orthorhombic NbWMo2Ge8 in Pmmm, #47, -1% strain applied along the [100] axis
functional: PBE
average volume per atom: 15.8 A^3/atom

trigonal Al6P5N in P31m, #157, (0001) plane strained biaxially by +1.2%
functional: LAK
average volume per atom: 18.9 A^3/atom

orthorhombic Y2Sc5GaN8 in C222, #21
functional: SCAN
average volume per atom: 12.1 A^3/atom

monoclinic Fe5Co2Ni3 in P2/m, #10
functional: PBEsol
average volume per atom: 10.8 A^3/atom

TaNbP2 in Pmm2
functional: PBE
average volume per atom: 16.0 A^3/atom

hexagonal BaTiO3 in P63/mmc, +2% uniaxial strain along [0001]
functional: PBE
average volume per atom: 13.6 A^3/atom
measured: unstrained BaTiO3 (P63/mmc): volume = 13.21 Å³/atom (296 K, diffraction)

Ag in Im-3m
functional: LDA
average volume per atom: 16.3 A^3/atom
measured: Ag (Fm-3m): volume = 17.06 Å³/atom (diffraction)

Ag4AsF in R-3m, at 5 GPa
functional: MACE-MPA-0 (machine-learned potential)
average volume per atom: 16.7 A^3/atom

rhombohedral Ge3Si3N8 in R3, #146, (10-10) plane strained biaxially by -0.8%
functional: PBEsol
average volume per atom: 10.3 A^3/atom

cubic La2O3 in Ia-3, +2.4% biaxial strain in the (111) plane
functional: PET-MAD-S 1.6 (machine-learned potential)
average volume per atom: 18.6 A^3/atom
measured: unstrained La2O3 (Ia-3): volume = 18.62 Å³/atom (diffraction)

gray arsenic in R-3m, #166, +2.4% strain applied along the [1-100] axis
functional: r2SCAN+rVV10
average volume per atom: 21.9 A^3/atom
measured: unstrained As (R-3m): volume = 21.53 Å³/atom (diffraction)

orthorhombic TaNi3Cu3Ga in Pmmm, #47
functional: optB88-vdW
average volume per atom: 12.6 A^3/atom

monoclinic Au3CuSn4 in P2/m, #10
functional: PET-MAD-S 1.6 (machine-learned potential)
average volume per atom: 21.9 A^3/atom

Cs4InNbBr12 in R-3m
functional: PBE
average volume per atom: 40.3 A^3/atom

hexagonal tantalum mononitride in P63mc, #186
functional: PBE+SOC
average volume per atom: 13.1 A^3/atom
measured: TaN (P6/mmm): volume = 11.28 Å³/atom (diffraction)

cubic lithium yttrium bromide in Fm-3m, #225
functional: PBEsol
average volume per atom: 30.2 A^3/atom